DFT results

## hexagonal Pd4GeGa (space group No. 187)
PBEsol results
density ρ: 10.86 g cm⁻³
⟨dNN⟩: 2.560 angstrom
unit-cell parameter a: 4.277 angstrom
cell length c: 5.483 angstrom
mean distance between the gallium site and the 3 closest atoms: 2.469 angstrom

## rhombohedral Mo3Ta (space group No. 166)
r2SCAN results
calculated energy band gap: 0.0 eV

## rhombohedral AlGa2InAs4 (space group No. 160), -3% uniaxial strain along [0001]
PET-MAD-S 1.6 (machine-learned potential) results
strain energy: 8.087 meV per atom
stress along the uniaxial loading direction (positive for tension): -3.581 GPa

## tetragonal BiIn (space group No. 129), +1.5% biaxial strain in the (001) plane
optB88-vdW results
average DOS within approximately ±0.2 eV of the Fermi level: 0.317 states/eV per atom

## monoclinic SbAl2PAs2 (space group No. 8)
HSE06@PBE results
calculated energy band gap: 0.6 eV

## monoclinic Sn2HfS6 (space group No. 12), at 1.5 GPa
PBEsol results
calculated minimum direct band gap: 0.651 eV

## Li5NCl2 (space group R-3m), +0.75% uniaxial strain along [1-100]
r2SCAN+D3(BJ)-ATM results
strain energy: 0.195 meV per atom
stress along the uniaxial loading direction (positive for tension): 0.625 GPa

## hexagonal Au2Th (space group No. 191), at 3 GPa
LDA+U results
remark: doubtful
average vF: 4.570 10⁵ m/s

## tetragonal TiHfO4 (space group No. 119), +0.8% biaxial strain in the (001) plane
MACE-MPA-0 (machine-learned potential) results
remark: without LO-TO splitting
highest phonon wavenumber at q = 0 (without LO–TO splitting): 589 cm⁻¹

## PbAs2S4 (space group Pnma), at 1.5 GPa
PBE results
cell volume per atom: 22 Å^3/atom
experiment: PbAs2S4 (Pnma) at ambient pressure: volume = 23.16 Å³/atom (diffraction)

## Hf6CN5 (space group P-3m1), -0.5% uniaxial strain along [1-100]
r2SCAN results
mean transverse strain ε_trans: 0.134 %

## rhombohedral YPr (space group No. 166)
PBE results
remark: not the ground state
cell volume per atom: 33 Å^3/atom